formula & symmetry & case & theory & remark & volume per atom [Å3/atom] & lab value \\
\hline
SrPd2As2 & I4/mmm & - & PET-OMAD-S (machine-learned potential) & - & 19.5 & - \\
GeSiC & P3m1 & at 3 GPa & LDA & - & 13.2 & - \\
Cs$_{2}$PRb & No. 225 & - & PBEsol & - & 37.5 & - \\
GaSnTi$_{4}$ & No. 187 & -4.5% equibiaxial strain in (11$\bar{2}$0) & r²SCAN+SOC & - & 16.1 & - \\
AgAl$_{3}$Sc$_{4}$ & No. 47 & - & SOGGA & - & 19.0 & - \\
gallium antimonide (GaSb) & - & - & r2SCAN & - & 28.8 & - \\
ordered LiMg$_{0.5}$Hg$_{0.5}$F$_{3}$ & No. 146 & [0001] axis strained uniaxially by +1% & r2SCAN & - & 11.1 & - \\
AlGa$_{2}$N$_{3}$ & No. 156 & [0001] axis strained uniaxially by +2% & r2SCAN & - & 11.2 & - \\
CuIn & P6/mmm & - & r²SCAN+D3(BJ)-ATM & - & 18.1 & - \\
magnesium antimonide (Mg$_{3}$Sb$_{2}$) & No. 164 & [0001] axis strained uniaxially by +1.5% & PBEsol & - & 26.0 & unstrained Mg3Sb2 (P-3m1): volume 26.18 Å³/atom (diffraction) \\
Al$_{2}$BInP$_{4}$ & No. 38 & - & r2SCAN & - & 19.5 & - \\
titanium monotelluride (TiTe) & No. 62 & - & PBEsol & - & 20.6 & TiTe (P63/mmc): volume 20.34 Å³/atom (diffraction) \\
Mg4Sb2O & I4/mmm & - & MACE-MPA-0 (machine-learned potential) & - & 19.4 & - \\
CsSnTe$_{3}$ & No. 2 & - & PBEsol & - & 40.8 & - \\
ordered K$_{0.5}$Rb$_{1.5}$PdH$_{2}$ & No. 38 & - & MACE-MPA-0 (machine-learned potential) & - & 23.4 & - \\
MgSc2Te4 & R-3m & - & PET-MAD-S 1.6+D3(BJ) (machine-learned potential) & - & 28.8 & - \\
ordered Ga$_{2}$Se$_{0.5}$S$_{2.5}$ & No. 8 & - & HSE06+D3(BJ) & - & 19.8 & - \\
CoGe$_{2}$Ni$_{4}$PdPt$_{2}$Si$_{2}$ & No. 107 & - & MACE-MPA-0 (machine-learned potential) & - & 13.0 & - \\
Y2H2Te3Se & Pm & - & rVV10 & - & 28.4 & - \\
BaSnF6 & R-3m & - & HSE06 & - & 15.4 & - \\
Al$_{3}$Ca$_{3}$In$_{2}$Zn & No. 189 & - & SevenNet-0 (machine-learned potential) & - & 23.6 & - \\
cadmium stannate (Cd$_{2}$SnO$_{4}$) & No. 55 & -1.2% equibiaxial strain in (100) & PBEsol & - & 12.5 & unstrained Cd2SnO4 (Pbam): volume 12.51 Å³/atom (diffraction) \\
ordered Mg$_{0.75}$Zn$_{0.25}$O & No. 221 & +2% equibiaxial strain in (001) & N12 & - & 9.4 & - \\
BClSe & No. 38 & [010] axis strained uniaxially by +1% & PET-OMAD-S+D3(BJ) (machine-learned potential) & doubtful: it relaxed to a cell whose proportions differ from the given one's by over 8% & 22.6 & - \\
ZnO & P63mc & - & r2SCAN & - & 11.8 & - \\
FeLa$_{2}$O$_{6}$Zn & No. 148 & at a pressure of 5 GPa & PBEsol & - & 11.1 & - \\
silver gallium sulfide (AgGaS$_{2}$) & No. 160 & - & r²SCAN+D3(BJ) & - & 18.7 & AgGaS2 (I-42d): volume 21.30 Å³/atom (diffraction) \\
Ga4AlP4Sb & Imm2 & -1% biaxial strain in the (001) plane & GFN1-xTB (tight binding) & - & 22.9 & - \\
In3Ga2N5 & I-4m2 & - & GFN1-xTB (tight binding) & - & 15.3 & - \\
CsVOBrCl3 & P1 & +1% biaxial strain in the (100) plane & r2SCAN & - & 29.4 & - \\
HgPbS$_{2}$ & No. 156 & - & HISS & - & 30.0 & - \\
Ta2SiB & P63/mmc & - & HSE06 & - & 14.2 & - \\